Within DFT (PBE), PtFe [No. 166] (+3% [0001]/[1-100] shear strain) is found to have a net magnetic moment μ of 1.59 Bohr magnetons per atom. In the lab, unstrained PtFe (P4/mmm) shows a saturation moment per atom of 1.7 μB (magnetization).
Within DFT (PBE), La2Mn2O3Se2 [No. 139] (↑↓↑↓ spin stacking of (101) planes) is found to have a net magnetic moment μ of 0.00 Bohr magnetons per atom.
Within PBE+U, Mn2HfTiO6 [R3] is found to have a net magnetic moment μ of 0.00 Bohr magnetons per atom.
Within DFT (PBEsol), CoNiO2 [No. 166] (biaxially strained by +1.2% in the (11-20) plane) is found to have a net magnetic moment μ of 0.25 Bohr magnetons per atom.
CaCu3Mn4O12 [No. 204] was studied in PBE+U, where its net magnetic moment μ equals 0.74 Bohr magnetons per atom.
Within DFT (r2SCAN), Rb2CrSi3O9 [P1] is found to have a net magnetic moment μ of 0.13 Bohr magnetons per atom.
Within DFT (PBE), Sr2RhO4 [No. 139] (3 GPa) is found to have a net magnetic moment μ of 0.15 Bohr magnetons per atom.
CoCu [No. 227] was studied in DFT (PBEsol), where its net magnetic moment μ equals 0.79 Bohr magnetons per atom.